| compound | space group | system | functional | remark | result | observed |
|---|---|---|---|---|---|---|
| In5N4P | R3m | at 20 GPa | DFT (r2SCAN) | without LO-TO splitting | highest-frequency Γ mode without LO–TO splitting 660 cm-1 | - |
| Sc2Ru3Ir | R-3m | - | SevenNet-l3i5 (machine-learned potential) | - | formation energy from the elements -0.48 eV atom⁻¹ | - |
| BaFe2Si2N | I4/mmm | - | hybrid DFT (HSE06) | doubtful | bulk elastic modulus 62 GPa | - |
| BeZn2SeTe2 | P3m1 | - | TM | - | harmonic mean of the directional hole effective masses 0.273 m_e | - |
| NiPt | Pm-3m | on the lattice of NiAl | DFT (PBEsol) | - | magnetization M 0.00 μ_B/atom | unstrained Ni0.5Pt0.5 (alloy, Fm-3m): saturation moment per atom 0.22 μB (average moment per atom) |
| NiAl4Sn | P4/mmm | - | DFT (PBEsol) | - | volume per atom 18.3 Å^3/atom | - |
| ordered Ge0.75Si0.25 | P3m1 | (0001) plane strained biaxially by -2% | DFT (r2SCAN) | - | volume per atom 21.3 Å^3/atom | - |
| K2NaLiS2 | P-4m2 | - | DFT (r2SCAN) | - | formation energy from the elements -1.34 eV atom⁻¹ | - |